DFT results

| Crystal | Space group | Case | experiment | Theory | Remark | Mean atomic volume [Å^3/atom] |
|---|---|---|---|---|---|---|
| tetragonal Ni5GeSi | #123 | - | - | r2SCAN+rVV10 | - | 11.4 |
| trigonal Sn2GeSe3 | #156 | +0.8% biaxial strain in the (11-20) plane | - | PBEsol | - | 25.0 |
| tetragonal VPt | #123 | +4.5% biaxial strain in the (100) plane | unstrained VPt (P4/mmm): volume 14.08 Å³/atom (diffraction) | HSE12s | - | 14.9 |
| hexagonal HfZr2N3 | #187 | - | - | PBEsol | - | 11.7 |
| tetragonal InBN2 | #115 | -1.5% biaxial strain in the (110) plane | - | PBEsol | - | 9.8 |
| tetragonal Gd3ZrO | #115 | - | - | r2SCAN | doubtful: the cells may be in different spin or electronic states, so their differences needn't come from the stated change | 23.6 |
| trigonal ZrWS2Te2 | #156 | - | - | r2SCAN+rVV10 | - | 23.9 |
| tetragonal BeCdSnSiP4 | #82 | - | - | r2SCAN | - | 20.7 |
| rhombohedral ordered Hg0.4Zn0.6S0.4Te0.6 | #160 | - | - | Stillinger-Weber (force field) | - | 26.7 |
| orthorhombic ordered ZrZnAl1.5In0.5 | #69 | - | - | r2SCAN | - | 17.6 |
| AgGaTe2 | I-42d | - | volume 29.51 Å³/atom (diffraction) | SOGGA | - | 29.4 |
| orthorhombic MoRuNi2 | #25 | - | - | r2SCAN | - | 12.4 |
| MgZnSSe | P-4m2 | - | - | r2SCAN | - | 22.7 |
| YRh2GeAs | I4mm | - | - | MACE-MPA-0 (machine-learned potential) | - | 17.8 |
| YInAl2N4 | I-4 | +4.5% biaxial strain in the (001) plane | - | LDA | - | 12.8 |
| monoclinic ordered Ca0.2Ba0.8Se0.6S0.4 | #8 | - | - | PET-OMat-S (machine-learned potential) | - | 33.8 |